{"compound": "LiNbO3-type LiTaO3", "method": "r²SCAN", "volume [Å³/atom]": 10.5, "observed": "volume 10.56 Å³/atom (diffraction)"}
{"compound": "SrBi2SiO6", "space_group": "Cmc2_1, orthorhombic", "method": "r²SCAN", "volume [Å³/atom]": 15.1}
{"compound": "K13Cu15Te14", "space_group": "P1, triclinic", "method": "HSE06+D3", "volume [Å³/atom]": 26.2}
{"compound": "CrAgGe2", "space_group": "P1, triclinic", "method": "r²SCAN", "remark": "the magnetic order is undecided", "maximum local magnetic moment [μ_B]": 2.51, "magnetization [T]": 0.13, "absolute DOS spin polarization at E_F [%]": 1}